DFT results

With PET-OMAD-S+D3(BJ) (machine-learned potential), we obtain for CH3F2NOS (P-1, triclinic) (at 0.5 GPa) a volume of 10.7 A^3/atom. With revTPSS, we obtain for Mg6CuGa (Amm2) (+2.25% shear strain between [100] and [010]) (remark: doubtful: the k-mesh, or the interpolation on it, may be too coarse) a density of states within about 0.2 eV of the Fermi energy of 0.291 states/eV per atom. In the lab, C24H16 (P21) shows an optical gap of 2.21 eV (film, UV-vis absorption onset). With HISS, we obtain for C24H16 (P2_1, monoclinic) a theoretical E_gap of 1.71 eV. With r²SCAN-L, we obtain for Gd2B3C2 (Cmmm, orthorhombic) a magnetization M of 2.03 μ_B/atom. With rVV10+SOC, we obtain for C14H10Br4FeS9 (P-1, triclinic) (at 4 GPa) a maximum local spin moment of 3.576 Bohr magnetons and a magnitude of the largest atomic orbital magnetic moment of 0.070 Bohr magnetons. Calculations on BiIn2Se (R-3m, rhombohedral) with HSE06 yield a volume of 27.6 A^3/atom. As measured, CdS (hexagonal, P63mc) at ambient pressure has a band gap of 2.42 eV. As measured, CdS (wurtzite, zincblende) at ambient pressure has a hole mass of 0.8 m_e (300 K). Calculations on cadmium monosulfide (R3m, rhombohedral) (at 4.5 GPa) with HSE06 yield a theoretical E_g (direct) of 2.315 eV and a reciprocal of the direction-averaged inverse hole effective mass of 0.398 mₑ. Calculations on CuPt (P2_13, cubic) with PET-OMat-S (machine-learned potential) yield a C11 of 81.67 GPa, a C12 of 226.3 GPa and a C44 of -11.06 GPa. Calculations on Cu2SiSe3 (Cm) with optB86b-vdW yield a volume of 21.0 A^3/atom. Calculations on Ti2MoC (Cmcm, orthorhombic) with r²SCAN yield a volume of 13.2 A^3/atom. Calculations on GaInAu6Sc8 (C2/m, monoclinic) with PBEsol yield an E_form of -0.76 eV per atom. Calculations on CoLaSb2 (P4/nmm, tetragonal) with WC (remark: doubtful: it includes the strain energy of another functional's geometry) yield an E_form of -0.67 eV per atom.